Simulation summary

When Cd3STe2 (space group I-4m2, no. 119) is calculated with DFT-PBE, the density is 5.304 g/cm³, the mean distance to the nearest neighbour is 2.735 Å, the lattice constant a is 4.530 Å, the lattice constant c is 19.05 Å and the mean distance from the Cd site to its 4 nearest neighbours is 2.770 Å.
We ran DFT-PBEsol on In8SeS4Te3 (space group Cmm2, no. 35) (-1.5% strain applied along the [001] axis) and found that its lattice constant a is 6.786 Å, its lattice constant b is 11.46 Å, its lattice constant c is 11.04 Å, its density is 5.834 g/cm³, its mean distance to the nearest neighbour is 2.756 Å and its shortest distance from In to its first shell of neighbours is 2.499 Å.
We ran WC on rock-salt BaSe (space group Fm-3m) and found that its volume is 35.4 Å³ per atom. In the lab, it shows a volume of 35.94 Å³/atom (diffraction).
We ran DFT-PBEsol on InGaAlP3 (space group P3m1, no. 156) and found that its bulk modulus is 78 GPa.